Simulation summary

According to revTPSS, hexagonal CrH (P63/mmc) has an isotropic shear modulus of 168 GPa, an isotropic Young's modulus of 417 GPa, an isotropic Poisson's ratio of 0.239, an elastic constant C11 of 461 GPa, an elastic constant C12 of 178 GPa and an elastic constant C13 of 156 GPa.
At the rVV10 level, stibnite Sb2S3 (#62) shows an isotropic shear modulus of 14.4 GPa, an isotropic Young's modulus of 37.4 GPa, an isotropic Poisson's ratio of 0.299, an elastic constant C11 of 36.1 GPa, an elastic constant C12 of 19.2 GPa and an elastic constant C13 of 17.7 GPa.
According to PBE+U, cubic perovskite TlMnCl3 (#221) has an isotropic shear modulus of 15.3 GPa, an isotropic Young's modulus of 39.7 GPa, an isotropic Poisson's ratio of 0.296, an elastic constant C11 of 55.8 GPa, an elastic constant C12 of 20.7 GPa and an elastic constant C13 of 20.7 GPa.
According to LAK, NaVSi2O6 pyroxene has an isotropic shear modulus of 77.2 GPa, an isotropic Young's modulus of 193 GPa, an isotropic Poisson's ratio of 0.251, an elastic constant C11 of 231 GPa, an elastic constant C12 of 95.0 GPa and an elastic constant C13 of 56.8 GPa.
At the PBE+D3 level, dwornikite (NiSO4·H2O) (remark: D3 may have made this false) shows an isotropic shear modulus of 33.1 GPa, an isotropic Young's modulus of 85.2 GPa, an isotropic Poisson's ratio of 0.287, an elastic constant C11 of 164 GPa, an elastic constant C12 of 67.5 GPa and an elastic constant C13 of 39.2 GPa.
At the rVV10 level, S1 Si1 Zr1 (#129) shows an isotropic shear modulus of 84.2 GPa, an isotropic Young's modulus of 205 GPa, an isotropic Poisson's ratio of 0.220, an elastic constant C11 of 245 GPa, an elastic constant C12 of 66.3 GPa and an elastic constant C13 of 77.3 GPa.
At the rVV10 level, As3 Ir1 (#204) shows an isotropic shear modulus of 78.0 GPa, an isotropic Young's modulus of 192 GPa, an isotropic Poisson's ratio of 0.229, an elastic constant C11 of 231 GPa, an elastic constant C12 of 61.2 GPa and an elastic constant C13 of 61.2 GPa.
In experiments on CoSi (P213), the C11 is 354.3 GPa (single crystal, 6.5 K, sound velocities) and the C12 is 131.3 GPa (single crystal, 300 K). At the vdW-DF-cx level, B20 CoSi (#198) shows an isotropic shear modulus of 123 GPa, an isotropic Young's modulus of 315 GPa, an isotropic Poisson's ratio of 0.275, an elastic constant C11 of 393 GPa, an elastic constant C12 of 154 GPa and an elastic constant C13 of 154 GPa.